DFT results

monoclinic zinc pyroarsenate (Zn2As2O7) (space group C2/c, monoclinic)
functional: r²SCAN
V/N: 12.4 Å³ per atom

tetragonal HgCd2 (space group I4/mmm, tetragonal)
functional: r²SCAN
V/N: 22.8 Å³ per atom

Lu2(CN2)3 (space group R32)
functional: HSE06
V/N: 15.4 Å³ per atom
experiment: volume 15.16 Å³/atom (293 K, diffraction)

rhombohedral tin sesquioxide (Sn2O3) (space group R-3, rhombohedral)
functional: vdW-DF3-opt2
V/N: 17.2 Å³ per atom

tetragonal CaZr(AsO4)2 (space group I-4m2, tetragonal)
functional: HSE06
V/N: 12.3 Å³ per atom

Ba3SnN (space group P21/c)
functional: HSE06
V/N: 33.9 Å³ per atom

BaZrO3 (space group Imma)
functional: r²SCAN+rVV10
V/N: 14.7 Å³ per atom
experiment: BaZrO3 (Pm-3m): volume 14.73 Å³/atom (diffraction)

inverse spinel zinc orthostannate (space group Imma, orthorhombic)
functional: r²SCAN+rVV10
V/N: 11.5 Å³ per atom

rhombohedral Fe3Co3Si2 (space group R3m, rhombohedral)
functional: r²SCAN
V/N: 10.8 Å³ per atom

cubic Pr4IrAl (space group F-43m, cubic)
functional: r²SCAN
V/N: 28.9 Å³ per atom

Sr3Al3N5 (space group P-1)
functional: r²SCAN
V/N: 14.6 Å³ per atom

rhombohedral Er2Rh3Si (space group R-3m, rhombohedral)
functional: PBEsol
V/N: 16.5 Å³ per atom

orthorhombic Ho3Cu6Sn5 (space group Immm, orthorhombic)
functional: r²SCAN
V/N: 19.0 Å³ per atom

Co7Ga3 (space group C2/m)
functional: r²SCAN
V/N: 11.6 Å³ per atom

Sc8Se3S4 (space group C2/m)
functional: r²SCAN
V/N: 19.7 Å³ per atom

orthorhombic LaNi3Si2 (space group Imma, orthorhombic)
functional: r²SCAN
V/N: 14.6 Å³ per atom

Th3Ru2Al4 (space group P-6)
functional: r²SCAN
V/N: 21.1 Å³ per atom

tetragonal Li2Cu3 (space group I4/mmm, tetragonal)
functional: r²SCAN
V/N: 12.3 Å³ per atom

monoclinic KTa3O8 (space group P21/c, monoclinic)
functional: r²SCAN
V/N: 13.0 Å³ per atom

orthorhombic V2B3 (space group Cmcm, orthorhombic)
functional: r²SCAN
V/N: 8.2 Å³ per atom
experiment: volume 8.41 Å³/atom (diffraction)

cubic TiSb12O20 (space group I23, cubic)
functional: r²SCANh
V/N: 15.0 Å³ per atom

tetragonal MgV4Ru5 (space group P4/mmm, tetragonal)
functional: r²SCAN
V/N: 13.7 Å³ per atom

orthorhombic K2PtTe2 (space group Cmc21, orthorhombic)
functional: r²SCAN+rVV10
V/N: 32.6 Å³ per atom

monoclinic Fe7Ga3 (space group C2/m, monoclinic)
functional: r²SCAN
V/N: 12.4 Å³ per atom